Simulation summary

| Crystal | Symmetry | System | Functional | Remark | Result | measured |
|---|---|---|---|---|---|---|
| Sc₃B₂N₄ | P1̄, #2 | - | DFT-r2SCAN | - | ρ_calc 3.87 g cm⁻³; energy above the lowest-energy combination of other phases 353 meV per atom; cohesive energy Ec 6.29 eV/atom; density of states at the Fermi energy 0.24 per eV per atom | - |
| Sr₂HfGeO₆ | I4/m, #87 | - | DFT-HSE06 | - | calculated minimum direct band gap 6.45 eV | - |
| V₃O | C2/m, #12 | element: O | PET-MAD, harmonic (on a structure that the potential relaxed and DFT didn't) | - | lowest zone-center optical phonon frequency (MLIP, imaginary shown as negative) 136 1/cm; MLIP highest zone-center phonon frequency without the non-analytical correction 525 1/cm; lowest vibrational wavenumber among modes that double the unit cell (machine-learned force field, negative when imaginary) 65 1/cm; most negative phonon frequency (MLIP, 0 if no imaginary modes) 0 1/cm; highest phonon frequency from a machine-learned interatomic potential 562 1/cm; MLIP-predicted mean phonon wavenumber 295 1/cm | - |
| Gd₃GaO₆ | Cmc2₁, #36 | - | DFT-PBE | - | atomic volume 14.2 Å3/atom | volume 13.89 Å³/atom (diffraction) |
| Zr2OsB6 | Pbam | no spin | DFT-r2SCAN | - | E_form -0.75 eV/atom | - |
| Cs₃As₅O₉ | P31m, #157 | - | r2SCAN+rVV10 | - | total magnetic moment per atom 0.00 μ_B/atom | - |
| DyRhSi | I4₁md, #109 | - | DFT-r2SCAN | 4f moments left out | total magnetic moment per atom 0.00 μ_B/atom | - |
| KCoF₄ | Cmcm, #63 | transition: Néel | r2SCAN linear response | - | Curie-Weiss temperature from linear response -506 K; width of the magnon spectrum calculated by linear response 75 meV; magnon velocity vm calculated by the linear-response method 32.0 km/s | - |